formula	space group	case	experimental value	theory	remark	result
CuRuBr6	C2/m	-	-	HSE06+D3(BJ)	-	theoretical energy band gap 1.14 eV
Mg$_3$Pt$_3$In$_2$	P6$_3$/mcm, no. 193	-	-	LAK	-	density of states within about 0.4 eV of the Fermi energy 0.330 states/eV per atom
Sc$_2$AsSe	P6$_3$/mmc, no. 194	-	-	mBEEF	doubtful: it includes the strain energy of another functional's geometry	ΔH$_f$ -1.65 eV atom⁻¹
Ti$_4$CrAlC$_2$	P$\bar{6}$m2, no. 187	-	-	PBEsol	-	lowest zone-centre optic mode frequency (negative when imaginary) 81.61 cm^-1
HfVS$_2$Se$_2$	Pm, no. 6	two-dimensional crystal, 1-layer	-	LDA	doubtful	E$_{vac}$ − E$_F$ 5.83 eV
Ta$_2$Sn$_3$SSe$_9$	P3m1, no. 156	neutral Ta vacancy (site 1 of 2), 45-atom host supercell, chemical potentials taken from the elemental phases	-	rev-vdW-DF2	-	defect formation energy 2.88 eV
ZrTi$_2$C$_3$	I4/mmm, no. 139	(110)-oriented surface, thickness t = 4.4 Å	-	PBEsol	-	surface energy 1.85 J/m²
Ni$_3$Cu$_2$Ga	Cmmm, no. 65	neutral Ga antisite on the Cu site, 36-atom host supercell, chemical potentials taken from the elemental phases	-	r²SCAN	-	defect formation energy -1.11 eV
LaNi$_2$SnP	P4/nmm, no. 129	(100)-oriented surface, thickness t = 6.4 Å	-	HSE06	-	density of states within about 0.2 eV of the Fermi energy 0.355 states/eV per atom
YCoGa$_5$	P4/mmm, no. 123	Fe incorporated on the Co sublattice, site fraction 1/4	-	PBEsol	-	density of states within about 0.4 eV of the Fermi energy 0.334 states/eV per atom
LaScAl2	P4/mmm	-	-	AM05	-	density of states within about 0.4 eV of the Fermi energy 0.593 states/eV per atom
PtB	I4/mmm, no. 139	(100)-oriented surface, thickness t = 5.7 Å	-	HISS+SOC	doubtful	density of states within about 0.2 eV of the Fermi energy 0.148 states/eV per atom
Li$_2$TlCl$_3$	-	(010)-oriented film, ca. 8 Å thick, in the ordered crystal's own setting, outermost Tl sites occupied by Rb	-	HISS+SOC	-	theoretical energy band gap 5.36 eV
L21 HfNi$_2$Al	-	(110)-oriented surface, thickness t = 6.4 Å	bulk HfNi2Al (Fm-3m): band gap 0 eV (a metal, no gap)	r²SCAN	-	theoretical energy band gap 0.00 eV
CdSn$_4$Te$_5$	I4/mmm, no. 139	(100)-oriented surface, thickness t = 8.8 Å	-	BEEF-vdW	-	CBM depth below vacuum 4.24 eV
La$_5$RuSn$_2$	-	(010)-oriented film, thickness ≈ 12 Å, indices referred to the ordered cell	-	SG4	-	E$_{vac}$ − E$_F$ 2.78 eV
MoCr	-	(110)-oriented film, thickness ≈ 10 Å	-	v2-sregTM	-	density of states within about 0.2 eV of the Fermi energy 0.901 states/eV per atom
Cr5MoGe2	P-4m2	-	-	SevenNet-l3i5 (machine-learned potential)	-	K$_0$ 226 GPa
ZnGeO3	Pnma	(001) surface, 5.0 Å film	-	HSEsol	-	theoretical smallest valence-to-conduction band gap at the same k-point 3.402 eV
Mg2Cd4Se3S2Te	Cm	-	-	PET-OMAD-S (machine-learned potential)	-	transverse elastic wave velocity in the polycrystal 1.754 km/s; Θ$_D$ (elastic) 195.5 K
Ba$_2$LaNbO$_6$	P2$_1$/c, no. 14	neutral O vacancy (site 3 of 3), 40-atom host supercell, chemical potentials taken from the elemental phases	-	r²SCAN	-	defect formation energy 6.70 eV
MgAgCl$_3$	P$\bar{3}$1m, no. 162	(10$\bar{1}$0)-oriented surface, thickness t = 5.7 Å	-	PBEsol	-	CBM depth below vacuum 3.79 eV
Zr2TeSe3	Cm	-	-	r²SCAN	-	density of states within about 0.4 eV of the Fermi energy 0.302 states/eV per atom; Hill shear modulus 21.27 GPa; Young's modulus (Voigt–Reuss–Hill average) 54.68 GPa; maximum zone-centre phonon frequency ω$_{max}$ of the modelled cell 242.2 cm^-1; ΔE$_{mix}$ vs. C2/m ZrTe$_2$ and C2/m ZrSe$_2$ 54.46 meV atom⁻¹; isotropic Poisson ratio (VRH) 0.285
Ge3Si	Pmc21	-	-	r²SCAN	-	volume per atom 22.0 Å³ per atom
MgSc$_4$Zr	P4/mmm, no. 123	Nb incorporated on the Sc sublattice (next to 8 Sc and 4 Zr), site fraction 1/16	-	rev-vdW-DF2	-	density of states within about 0.4 eV of the Fermi energy 1.415 states/eV per atom
fcc Cu	-	substitutional Rh impurity, site fraction 1/27	-	r²SCAN	-	cell length a 3.588 Å; average distance from the dopant site to its 12 nearest neighbors 2.560 Å; change in average atomic volume 1.110 %
Cu2CdSiS4	Pmn21	As substituting for S (site 1 of 3), 1 in 16	-	r2SCAN+D3(BJ)	-	substitutional energy 1.91 eV
Pt$_2$SSe$_2$Te	P2$_1$, no. 4	two-dimensional crystal, 3-layer	-	rev-vdW-DF2	-	theoretical smallest valence-to-conduction band gap at the same k-point 0.716 eV
Sb$_4$As$_2$TeSe$_3$	Cm, no. 8	-	-	rev-vdW-DF2	-	volume per atom 27.3 Å³ per atom
InMnVF$_6$	P312, no. 149	(11$\bar{2}$0)-oriented surface, thickness t = 8.2 Å	-	PBEsol+U	doubtful: it includes the strain energy of another functional's geometry	surface energy 0.38 J/m²
rock-salt ZrN	Fm-3m	Lu substituting for Zr, 1 in 27	-	v2-sregTM	-	density of states within about 0.4 eV of the Fermi energy 0.312 states/eV per atom
Y$_3$PTe$_2$	-	(10$\bar{1}$0)-oriented film, ca. 11 Å thick, in the ordered crystal's own setting, outermost Te sites occupied by Se	-	LDA	-	density of states within about 0.2 eV of the Fermi energy 0.605 states/eV per atom